Simulation summary

crystal; space group; case; theory; remark; result; experimental value
germanium(II) selenide (GeSe); P6_3/mmc; ε_biax = +1.2% in the (10-10) plane; PBEsol; -; volume 21.8 Å3/atom; unstrained GeSe (Pnma): volume 22.57 Å³/atom (diffraction)
Ga6N3P2As; Pmm2; -; PBEsol; -; ΔH_f -0.26 eV atom⁻¹; -
La4Y3AlO12; P-1; -1.2% biaxial strain in the (100) plane; GW (G₀W₀@HSE06); -; calculated E_g 6.76 eV; -
TiTa2VC3; R3m; -; PET-OMat-S (machine-learned potential); without LO-TO splitting; highest optical phonon frequency at Γ 704 1/cm; -
Fe6NiGe; P4/mmm; -; PET-OMat-S (machine-learned potential); doubtful: it relaxed to a cell whose proportions differ from the given one's by over 8%; ΔH_f -0.03 eV atom⁻¹; -
Hf3Ti2O10; R-3m; -; PBEsol; -; CBM effective mass 1.43 mₑ; -
carbon dioxide-III; Cmce; pressure: 8 GPa; OFR2; -; CBM effective mass 1.19 mₑ; -
Ba4Mg4AsP3O2; Amm2; -3% biaxial strain in the (010) plane; PBEsol; doubtful: two programs disagree under PBEsol; strain energy 17.81 meV per atom; -